First-principles data

Cu3In2AlO6 [C2/m], +4.5% biaxial strain in the (010) plane, other dimensions held by MACE-MPA-0 (machine-learned potential) => total energy per atom referenced to zero strain 51.22 meV per atom, average in-plane normal stress (+ tensile, − compressive) 12.65 GPa
CoRhAl [P3m1, trigonal] by PW91 => magnetization M 0.33 Bohr magnetons per atom
HoRhCoIn4 [Pnma] by PBE => formation enthalpy -0.27 eV per atom
Ba2Ir2N3F3 [Fmm2, orthorhombic] by SevenNet-l3i5 (machine-learned potential) (remark: doubtful: it relaxed to a cell whose proportions differ from the given one's by over 8%; without LO-TO splitting) => highest phonon wavenumber at q = 0 (without LO–TO splitting) 1204 cm⁻¹
titania(B) [C2/m, monoclinic], uniaxially strained by +3.6% along [001] by GFN1-xTB (tight binding) => calculated energy band gap 2.10 eV [measured: TiO2 (TiO2 (B), C2/m): band gap 3.0 eV (n-type)]
2H-gallium(III) arsenide, uniaxially strained by +1.5% along [0001] by PBEsol => calculated E_g^dir 0.245 eV [measured: unstrained GaAs (sphalerite, F-43m): band gap 1.43 eV (at Γ)]
Ti3C2Ge MAX phase, uniaxially strained by -1% along [1-100] by PBEsol => cell volume per atom 12.0 Å3/atom
Al4PSb2As [Pmm2, orthorhombic], at 8 gigapascals by PET-MAD-S 1.6 (machine-learned potential) (remark: without LO-TO splitting) => highest phonon wavenumber at q = 0 (without LO–TO splitting) 447 cm⁻¹
WMoTe4 [Pmma], -0.5% uniaxial strain along [001] by PBE0@PBE => calculated E_g^dir 1.926 eV
cadmium selenide [Fm-3m, cubic] by r2SCAN+rVV10 => cell volume per atom 22.7 Å3/atom [measured: CdSe (P63mc): volume 28.05 Å³/atom (diffraction)]
ordered AlAs0.75Sb0.25 [Pmm2, orthorhombic] by HSE06 => calculated E_g^dir 1.584 eV
ordered InP0.5Sb0.5 [P3m1, trigonal], biaxially strained by +1% in the (0001) plane by LDA => cell parameter a 4.373 Å, unit-cell parameter c 7.122 Å, theoretical density 5.383 g/cm3, mean nearest-neighbor separation 2.610 Å, minimum first-shell distance around Sb 2.741 Å, distance from Sb to its farthest first-shell neighbor 2.801 Å